DFT results

## BeS in P42/mnm, +3% biaxial strain in the (001) plane
PBEsol results
calculated electronic band gap: 3.19 eV
measured: unstrained BeS (F-43m): band gap 5.5 eV

## Mg₂FeH₆ in Fm-3m, no. 225, at 20 GPa
GW (G₀W₀@PBE) results
calculated electronic band gap: 3.18 eV

## CdTiSO6 in P312
evGW0@PBEsol results
calculated electronic band gap: 4.07 eV

## FeNiSb in P-62m, no. 189
PBEsol+SOC results
remark: not the ground state
calculated electronic band gap: 0.00 eV

## RuCoNi₂Si₈ in P4/mmm, no. 123
BLYP results
calculated electronic band gap: 0.00 eV

## CdGa₂O₄ in P-42m, no. 111, +2.4% (001) biaxial strain, out-of-plane dimension fixed
mBEEF results
calculated electronic band gap: 1.85 eV
measured: unstrained CdGa2O4 (Fd-3m): band gap 3.5 eV (powder, diffuse reflectance)

## SnPb₂SiO₈ in Immm, no. 71
r²SCAN+rVV10 results
calculated electronic band gap: 0.40 eV

## TeN₂ in Fd-3m, no. 227
HSE06 results
remark: doubtful
calculated electronic band gap: 0.75 eV

## ZnTe
mBJ results
calculated electronic band gap: 2.46 eV
measured: band gap 2.25 eV (sphalerite, at Γ)

## LaAu2ZnGe2 in P-3m1
HSE06 results
calculated electronic band gap: 0.00 eV

## NdNi₄Cd in F-43m, no. 216
PBEsol results
calculated electronic band gap: 0.00 eV

## Pt₆ZnGa in Cmmm, no. 65
HSE06 results
calculated electronic band gap: 0.00 eV

## Ba5Bi2OS in P4/mmm
SCAN0 results
calculated electronic band gap: 1.79 eV

## W4C2SiGe in P-6m2
rSCAN results
calculated electronic band gap: 0.00 eV

## Mg₂Zn₃S₄Se in Imm2, no. 44
HSE06 results
calculated electronic band gap: 3.40 eV

## BeCl2 in I-42d
WC results
calculated electronic band gap: 6.44 eV

## Fr₆Se₂IBr in P-6m2, no. 187
HSE06 results
calculated electronic band gap: 2.13 eV

## IrRh₂ in I4/mmm, no. 139
HSE06 results
calculated electronic band gap: 0.00 eV

## TaPtGa in F-43m, no. 216
TPSSh results
calculated electronic band gap: 1.50 eV

## As3PTe6 in Pm
HSE06+D3(BJ) results
calculated electronic band gap: 0.18 eV

## PbSi₄C₄Sn in P3m1, no. 156, lattice parameters set to GeSi₄C₄Sn values
HSE06 results
calculated electronic band gap: 0.00 eV

## MgCdCu2 in Fm-3m
LDA results
calculated electronic band gap: 0.00 eV

## Co4As4SeS3 in R3
GW (G₀W₀@HSE06) results
calculated electronic band gap: 2.21 eV

## CaAu₂F₈ in C2/m, no. 12
HSE06 results
calculated electronic band gap: 4.13 eV